Simulation summary

Compound	Symmetry	Case	Theory	Remark	Result	measured
LiFeAs2O7	C2	-	r2SCAN+U	-	calculated least direct gap 3.18 eV	-
BeZnGe2As4	I-42m	-	DFT (r2SCAN)	-	formation energy -0.22 eV per atom	-
AgScP2O7	No. 5	-	DFT (r2SCAN)	-	isochoric specific heat at 298 K 0.559 J/(g K)	-
C14 CrBe2	-	-	r2SCAN and HSE06	-	static dielectric constant 22.2	-
yttrium copper magnesium selenide YCuMgSe3	No. 11	-	DFT (r2SCAN)	without LO-TO splitting	highest zone-center phonon 254 cm⁻¹	-
gallium aluminum nitride GaAlN2	No. 26	T/K = 300	DFT (r2SCAN)	-	lattice thermal conductivity (a) 160 W/(m K); lattice thermal conductivity (b) 120 W/(m K); lattice thermal conductivity (c) 120 W/(m K)	-
Mg-Ta-Ru compound MgTa3Ru4	No. 139	-	PBEsol + spin-orbit coupling	-	superconducting gap 0.056 meV; London penetration depth 69 nm; coherence length 980 nm; Sommerfeld coefficient with phonon enhancement 13 mJ/(K² mol of formula units); states of both spins at Fermi level 0.50 per eV per atom; plasma energy 3.4 eV	-
strontium calcium selenide Sr5CaSe6	No. 12	p-type transport	r2SCAN + spin-orbit coupling	-	Seebeck coefficient at 900 K (doping 1e+18 per cm³) 659 μV/K; Seebeck coefficient at 900 K (doping 1e+19 per cm³) 461 μV/K; Seebeck coefficient at 900 K (doping 1e+20 per cm³) 269 μV/K; Seebeck coefficient at 900 K (doping 1e+21 per cm³) 114 μV/K	-
CdAlSbSe	No. 160	-	r2SCAN+rVV10	-	highest phonon frequency 365 cm-1; highest longitudinal phonon frequency at gamma 365 cm-1; mean phonon frequency 164 cm-1; Debye temperature of the mean phonon frequency 314 K; widest phonon gap 118 cm-1; zero point energy 30.5 meV/atom	-
Ta2Rh2GaSb	I-42d	holes	r2SCAN + spin-orbit coupling	The undoped crystal's own electrons and holes change the coefficient by 10 μV/K or more up to 10¹⁹ per cm³ at 900 K, and the second set's often at heavier doping and lower temperature too. Those values, of which some even have their sign reversed, hang on the gap, and on giving electrons and holes the same relaxation time. HSE06 gives these bands a gap of 1.27 eV	Seebeck coefficient at 900 K (doping 1e+18 per cm³) -52 μV/K; Seebeck coefficient at 900 K (doping 1e+19 per cm³) 552 μV/K; Seebeck coefficient at 900 K (doping 1e+20 per cm³) 391 μV/K; Seebeck coefficient at 900 K (doping 1e+21 per cm³) 221 μV/K	-
BaIn2Te2S2	No. 66	-	r2SCAN+rVV10	-	energy above hull 46 meV/atom; cohesive energy 3.77 eV/atom; density 4.88 g/cm³; formation energy with spin-orbit coupling -1.098 eV/atom	-
Li2BeSiS4	No. 82	-	DFT (r2SCAN)	-	mean phonon frequency (Li) 330 cm-1; mean phonon frequency (Be) 474 cm-1; mean phonon frequency (Si) 398 cm-1; mean phonon frequency (S) 260 cm-1	-
magnesium hafnium nitride MgHfN2	No. 141	-	DFT (r2SCAN)	-	isochoric specific heat at 298 K 0.327 J/(g K)	-
Gd4Si3S12	R3c	at 300 K	DFT (r2SCAN)	-	frequency below which heat is carried in 100 nm grains (50%) 40 cm-1; frequency below which heat is carried in 100 nm grains (90%) 130 cm-1	-
Li2AgSbS4	No. 82	-	DFT (r2SCAN)	-	isochoric specific heat at 298 K 0.479 J/(g K)	-
Hg2SnSiP4	I-4	electrons	HSE06 + spin-orbit coupling	-	Seebeck coefficient at 900 K (doping 1e+18 per cm³) -360 μV/K; Seebeck coefficient at 900 K (doping 1e+19 per cm³) -193 μV/K; Seebeck coefficient at 900 K (doping 1e+20 per cm³) -130 μV/K	-
copper manganese oxide CuMnO2	No. 12	-	r2SCAN+U	-	vibrational free energy (50 K) 63 meV/atom; vibrational free energy (100 K) 61 meV/atom; vibrational free energy (200 K) 50 meV/atom; vibrational free energy (298 K) 31 meV/atom; vibrational free energy (600 K) -62 meV/atom; vibrational free energy (1000 K) -241 meV/atom	-
Hf7TiO16	P1	-	DFT (r2SCAN)	signs depend on the cell's orientation	electrons' part of the Pockels coefficient (r32) 0.72 pm/V; electrons' part of the Pockels coefficient (r31) -0.54 pm/V; electrons' part of the Pockels coefficient (r62) 0.82 pm/V; electrons' part of the Pockels coefficient (r21) 0.84 pm/V; electrons' part of the Pockels coefficient (r11) 0.36 pm/V; electrons' part of the Pockels coefficient (r61) -0.49 pm/V	-
magnesium chromium telluride MgCr2Te4	No. 227	-	r2SCAN+rVV10 and HSE06	-	strongest infrared line 253 cm-1; strongest infrared line's intensity 810 km/mol; total infrared intensity 1002 km/mol; highest polar longitudinal frequency 268 cm-1	-
RbBe2F5	C2	-	DFT (r2SCAN)	signs depend on the cell's orientation	Pockels coefficient (r22) -0.06 pm/V; Pockels coefficient (r61) -0.05 pm/V	-
Ag2AlBSe4	No. 82	-	DFT (r2SCAN)	-	largest Pockels coefficient 2.46 pm/V; largest n3r 45.4 pm/V; largest n3r over the permittivity along the field 4.75 pm/V	-
KNaEuTaO5	No. 129	-	DFT (r2SCAN)	-	vibrational free energy (50 K) 56 meV/atom; vibrational free energy (100 K) 54 meV/atom; vibrational free energy (200 K) 41 meV/atom; vibrational free energy (298 K) 20 meV/atom; vibrational free energy (600 K) -82 meV/atom; vibrational free energy (1000 K) -274 meV/atom	-
BaAsS3	No. 14	-	r2SCAN+rVV10	-	vibrational free energy (50 K) 35 meV/atom; vibrational free energy (100 K) 30 meV/atom; vibrational free energy (200 K) 10 meV/atom; vibrational free energy (298 K) -20 meV/atom; vibrational free energy (600 K) -155 meV/atom; vibrational free energy (1000 K) -392 meV/atom	-
BaSn2O2(OH)2	No. 11	-	r2SCAN+rVV10	-	volume 16.3 Å³ per atom	BaSn2O2(OH)2 (P21): volume = 16.62 Å³/atom (diffraction)
Mg2MnF6	P-31m	-	r2SCAN+U and HSE06	-	highest polar longitudinal frequency 594 cm-1	-
α-boron suboxide	-	p-type transport	r2SCAN + spin-orbit coupling	-	Seebeck coefficient at 900 K (doping 1e+18 per cm³) 710 μV/K; Seebeck coefficient at 900 K (doping 1e+19 per cm³) 512 μV/K; Seebeck coefficient at 900 K (doping 1e+20 per cm³) 319 μV/K; Seebeck coefficient at 900 K (doping 1e+21 per cm³) 162 μV/K	-
thallium selenoiodide	No. 128	-	r2SCAN+rVV10	without LO-TO splitting	highest zone-center phonon 123 cm⁻¹	-
gadolinium scandium silicide GdScSi	No. 139	-	DFT (r2SCAN)	-	rms displacement at 298 K (Gd, c) 0.073 Å; rms displacement at 298 K (Gd, perpendicular to c) 0.084 Å; rms displacement at 298 K (Sc, c) 0.098 Å; rms displacement at 298 K (Sc, perpendicular to c) 0.084 Å; rms displacement at 298 K (Si, c) 0.079 Å; rms displacement at 298 K (Si, perpendicular to c) 0.084 Å	-
SrZnO2	Pnma	holes	r2SCAN + spin-orbit coupling	-	Seebeck coefficient at 900 K (doping 1e+18 per cm³) 810 μV/K; Seebeck coefficient at 900 K (doping 1e+19 per cm³) 611 μV/K; Seebeck coefficient at 900 K (doping 1e+20 per cm³) 413 μV/K; Seebeck coefficient at 900 K (doping 1e+21 per cm³) 218 μV/K	-
elpasolite Rb2NaAlF6	-	p-type transport	HSE06 + spin-orbit coupling	The holes are so heavy that they may hop rather than move in bands, which the calculation assumes	Seebeck coefficient at 900 K (doping 1e+18 per cm³) 911 μV/K; Seebeck coefficient at 900 K (doping 1e+19 per cm³) 712 μV/K; Seebeck coefficient at 900 K (doping 1e+20 per cm³) 514 μV/K; Seebeck coefficient at 900 K (doping 1e+21 per cm³) 315 μV/K	-
AgAuF4	I4/mcm	-	DFT (r2SCAN)	-	static dielectric constant 6.0	-
BaAu2(SO4)4	C2/m	electrons	r2SCAN + spin-orbit coupling	The electrons are so heavy that they may hop rather than move in bands, which the calculation assumes	Seebeck coefficient at 900 K (doping 1e+18 per cm³) -813 μV/K; Seebeck coefficient at 900 K (doping 1e+19 per cm³) -615 μV/K; Seebeck coefficient at 900 K (doping 1e+20 per cm³) -416 μV/K; Seebeck coefficient at 900 K (doping 1e+21 per cm³) -216 μV/K	-